ilmenite NiTiO3 [R-3] | PBE+U | Ni spin magnetic moment m_s 1.71 Bohr magnetons [observed: ordered moment = 2.25 μB (ilmenite, for Ni)]
B2 YRh | RPBE | magnetization M 0.00 μB per atom
zinc-blende CdTe [F-43m] | PET-OMAD, harmonic, on a structure that the potential relaxed and DFT didn't (remark: without LO-TO splitting) | highest optical phonon frequency at Γ 143 cm⁻¹ [observed: highest zone-centre phonon = 141 cm⁻¹ (Raman scattering)]
MoPt2-type VPt₂ | BEEF-vdW | E_form -0.51 eV/atom [observed: formation enthalpy = -0.3856 eV/atom (direct synthesis calorimetry at 1473 K)]
pyrochlore La₂Hf₂O₇ | PBEsol | lattice parameter a 10.709 Å [observed: a = 10.753 Å (pyrochlore, powder, calcined at 1200 °C, synchrotron XRD)]
α-B₆O | optB88-vdW | C33 458 GPa | C44 178 GPa | C66 232 GPa
GdAlO₃ perovskite [No. 62] | rev-vdW-DF2 | E_form -3.50 eV/atom [observed: formation enthalpy = -1785 kJ/mol (perovskite, 298 K)]
cesium cadmium gold sulfide CsCdAuS₂ [No. 67] | vdW-DF-cx | E_form -0.76 eV/atom
rutile MgF₂ | PBEsol | calculated minimum direct band gap 6.86 eV [observed: band gap = 12.2 eV]
rubidium antimonide RbSb [No. 19] | HSEsol | cell volume per atom 41.7 Å3/atom [observed: volume = 42.17 Å³/atom (diffraction)]
beta-Mg₂Si | PET-OMat, Reuss's bound at 300 K, on a structure that the potential relaxed and DFT didn't | bulk elastic modulus 52 GPa [observed: bulk modulus = 57 GPa]
gamma-TiAl [No. 123] | vdW-DF-cx | bulk elastic modulus 119 GPa [observed: TiAl (γ, P4/mmm): bulk modulus = 110 GPa (298 K)]
pyrite-type NiS2 [Pa-3] | BEEF-vdW, with its ensemble's spread | E_form -0.22 eV/atom [observed: formation enthalpy = -131.4 kJ/mol (298 K)]
Tl₃AsSe₃ [No. 160] | BLYP (remark: it relaxed far from the starting structure) | C33 2.1 GPa | C44 0.6 GPa | C66 1.8 GPa [observed: C33 = 37.2 GPa (acoustic velocity), C44 = 8.15 GPa (acoustic velocity)]
fcc Cu | vdW-DF3-opt2 | C33 187 GPa | C44 81.2 GPa | C66 81.2 GPa [observed: C44 = 75 GPa (from elastic measurements), C66 = 75.2 GPa (single crystal)]
Tl2SeO4 [Pnma] | r2SCAN+D4 | E_form -0.97 eV/atom [observed: formation enthalpy = -151 kcal/mol (298 K)]
rhombohedral Sb | revPBE | effective isotropic shear modulus μ 19.8 GPa | E_iso 48.2 GPa | Poisson's ratio (polycrystalline average) 0.216 | C11 81.7 GPa | C12 21.9 GPa | C13 16.4 GPa [observed: shear modulus = 19 GPa, Young's modulus = 77.9 GPa (as-cast), Poisson's ratio = 0.33 (rhombohedral, polycrystal, derived from measured elastic moduli), C11 = 101 GPa (trigonal, single crystal, 298 K), C12 = 30.9 GPa (single crystal, 298 K), C13 = 26.13 GPa (single crystal, 298 K)]
KEuPSe₄ [No. 11] | BEEF-vdW | Eu spin magnetic moment m_s 6.86 Bohr magnetons
B1 KCl | BLYP | effective isotropic shear modulus μ 8.90 GPa | E_iso 22.3 GPa | Poisson's ratio (polycrystalline average) 0.251 | C11 32.3 GPa | C12 6.2 GPa | C13 6.2 GPa [observed: shear modulus = 9.59 GPa (rock salt, single crystal, 298 K, Hill average of single-crystal elastic constants, ultrasonic pulse), Young's modulus = 25 GPa (cubic, 293 K, polycrystalline average calculated from single-crystal elastic data), Poisson's ratio = 0.27 (sylvite), C11 = 40.5 GPa (sylvite, single crystal, 298 K), C12 = 7.11 GPa (cubic, single crystal, 298 K)]
neodymium telluride Nd₂Te₃ [No. 62] | HSEsol | lattice parameter a 12.195 Å | unit cell dimension b 4.379 Å | length of lattice vector c 11.832 Å [observed: a = 12.186, b = 4.387, c = 11.869 Å (153 K, diffraction, on the paper's own axes)]
tin tantalum oxide Sn₂Ta₂O₇ [No. 227], r2SCAN-optimized structure | B3LYP | calculated minimum direct band gap 2.91 eV
CsCl-type ScRh | PBE+D3 | E_form -1.05 eV/atom [observed: formation enthalpy = -189 kJ/mol]
Li2BeF4 [R-3] | PBE | E_form -3.12 eV/atom [observed: formation enthalpy = -543.4 kcal/mol (298 K)]
MnPS₃ [No. 12], using the r2SCAN-rVV10 relaxed structure | LC-ωPBE | calculated VBM–CBM gap 7.96 eV [observed: optical gap = 3.0 eV (monoclinic)]